| Formula | Space group | Case | measured | Theory | Remark | Result |
|---|---|---|---|---|---|---|
| In6NP4As | P3m1 | - | - | MACE-MPA-0 (machine-learned potential) | - | C44 24.04 GPa; polycrystalline Poisson's ratio ν (Hill average) 0.322; empirical-model Hv 3.968 GPa; longitudinal wave speed c_L in a polycrystal 4.486 km s⁻¹; polycrystalline shear wave velocity 2.301 km s⁻¹; θ_D^el 261.9 K |
| LaBi | P4/mmm | - | - | N12 | - | C33 91.35 GPa; C44 5.55 GPa; polycrystalline Poisson's ratio ν (Hill average) 0.350 |
| Fe2Ni | Immm | +2% biaxial strain in the (010) plane | - | r²SCAN | doubtful: it relaxed to a cell whose proportions differ from the given one's by over 8% | density of states within about 0.2 eV of the Fermi energy 0.644 states/eV per atom; average v_F 3.989 10⁵ m/s; spin polarization around the Fermi energy -59.77 %; maximum local spin moment 2.925 Bohr magnetons; strain energy per atom 3.841 meV/atom; mean biaxial stress (tension positive) 2.510 GPa |
| YBiS | P4/nmm | - | - | r²SCAN | - | density of states within about 0.4 eV of the Fermi energy 0.074 states/eV per atom; ω_max(Γ) of the simulation cell 290.2 cm-1 |
| TiRuRhAl | F-43m | biaxial ε_∥ = +2.4%, (110) plane | - | MS0 | - | strain energy per atom 20.50 meV/atom; mean biaxial stress (tension positive) 9.802 GPa |
| HgSnBi | I4mm | - | - | GGA-PBEsol | doubtful: it relaxed to a cell whose proportions differ from the given one's by over 8% | Hill shear modulus 3.93 GPa; polycrystalline Young's modulus (Hill) 11.56 GPa; C11 75.55 GPa; C12 53.14 GPa; C13 58.46 GPa; C33 66.26 GPa |
| VMoSiGe3 | Cm | - | - | r²SCAN | - | density of states within about 0.4 eV of the Fermi energy 0.335 states/eV per atom |
| C13H10N4S5 | C2 | 1 GPa | - | HSE06+D3(BJ) | - | calculated band gap E_g 1.05 eV |
| CeCo3B2 | P6/mmm | - | - | PET-OMat-S (machine-learned potential) | - | formation energy -0.48 eV per atom |
| ordered Sc0.2In0.6Al0.2N | R3m | - | - | r2SCAN+D3(BJ)-ATM | doubtful | static k value 12.0 |
| Ag2AuSbTe4 | I-42m | - | - | GGA-PBEsol | - | formation energy 0.03 eV per atom |
| Ta7Ni | I4/mmm | - | - | r²SCAN | - | calculated band gap E_g 0.00 eV |
| Cu2HgSiSeS2Te | Cm | +1% uniaxial strain parallel to [001] | - | HSE | - | calculated band gap E_g 1.17 eV |
| AgInSeTe | R3m | biaxial ε_∥ = +2.4%, (0001) plane | - | TM | - | density of states within about 0.2 eV of the Fermi energy 0.258 states/eV per atom; strain energy per atom 7.788 meV/atom; mean biaxial stress (tension positive) 1.773 GPa |
| Ca5Al4Sn | P4/mmm | - | - | DFT-LDA | - | density of states within about 0.2 eV of the Fermi energy 0.456 states/eV per atom |
| ordered In0.2Al0.4Ga0.4Sb | Cm | Cm ordering | - | r²SCAN | - | volume 30.3 Å3/atom |
| TiRh7 | Fm-3m | biaxial ε_∥ = -2%, (110) plane | - | GGA-PBEsol | - | volume 13.2 Å3/atom |
| SrMgGa4 | P6/mmm | - | - | DFT-LDA | - | calculated band gap E_g 0.00 eV |
| NaHS | P21/m | - | - | GGA-PBEsol | - | volume 16.6 Å3/atom |
| CuAl2O4 | Fd-3m | -1% uniaxial strain parallel to [001] | unstrained CuAl2O4 (Fd-3m): volume 9.40 Å³/atom (diffraction) | GGA-PBEsol | - | volume 9.4 Å3/atom |
| CoSn | C2/m | - | - | GGA-PBEsol | - | compression modulus 137 GPa |
| NbNiSi3 | Cmmm | - | - | GGA-PBEsol | - | lowest optical-branch frequency at the BZ center (negative for an imaginary mode) -48.40 cm-1 |
| MnC18N5H16O4 | P-1 | - | - | r2SCAN+SOC | - | total magnetic moment per atom 0.09 μ_B/atom |
| SrCuSn | P6_3/mmc | - | - | vdW-DF-C09 | doubtful: it relaxed to a cell whose proportions differ from the given one's by over 8% | compression modulus 46 GPa |
| V4Ir4Zn3Cu | I4mm | - | - | GGA-PBEsol | - | volume 13.2 Å3/atom |
| AuNiS2 | P2/c | - | - | GGA-PBEsol | - | compression modulus 110 GPa |
| Ta2CrGe3C6 | P3m1 | lattice parameters set to Ta2TiGe3C6 values | - | SCAN | - | density of states within about 0.4 eV of the Fermi energy 0.252 states/eV per atom; spin polarization around the Fermi energy 1.51 %; maximum local spin moment 2.480 Bohr magnetons |
| Ca3C | Cmme | - | - | r2SCAN+SOC | - | density of states within about 0.2 eV of the Fermi energy 0.782 states/eV per atom |
| beta-BaCu2S2 | - | [001], [100] shear strain component = +1.8% | - | GGA-PBEsol | - | lowest optical-branch frequency at the BZ center (negative for an imaginary mode) 74.48 cm-1 |
| Ga4NAs2Bi | R3m | - | - | vdW-DF2 | - | density of states within about 0.2 eV of the Fermi energy 0.163 states/eV per atom |
| HfZn3AlGa2 | C2/m | 33% unlike-species pairs, C2/m ordering | - | vdW-DF | doubtful: it includes the strain energy of another functional's geometry | formation energy -0.15 eV per atom |
| ordered Mg0.5Cd0.5SnO2 | Cmmm | - | - | r²SCAN | - | density of states within about 0.2 eV of the Fermi energy 0.150 states/eV per atom |